First-principles data

- 2H-gallium phosphide: GGA-PBE mean atomic volume 20.8 Å3/atom; vs observed: GaP (F-43m): volume = 20.24 Å³/atom (diffraction)
- D022-TiGa3 [#139], +1.6% (100) biaxial strain: GGA-PBEsol (remark: doubtful) mean in-plane stress (negative in compression) 3.030 GPa
- ordered Zr0.25Ti0.75Si0.5Ge0.5 [#6], -1.5% (001) biaxial strain: r²SCAN mean atomic volume 15.9 Å3/atom
- ordered Ni2Ge0.75Si0.25 [#44]: MACE-MPA-0 (machine-learned potential) mean atomic volume 11.7 Å3/atom
- Li4AgCl5 [#166], uniaxial strain ε = +2% along [11-20]: PET-OMAD-S (machine-learned potential) total energy per atom referenced to zero strain 0.887 meV per atom, longitudinal stress in uniaxial tension (+) or compression (−) 0.847 GPa
- ScBi2SbTe6 [R3m], -1.2% biaxial strain in the (0001) plane: PBE+D3(BJ) mean atomic volume 31.5 Å3/atom
- VWNbO6 [#8]: GGA-PBE mean atomic volume 11.8 Å3/atom
- AuAg2Sb [#187]: MACE-MPA-0 (machine-learned potential) mean atomic volume 20.5 Å3/atom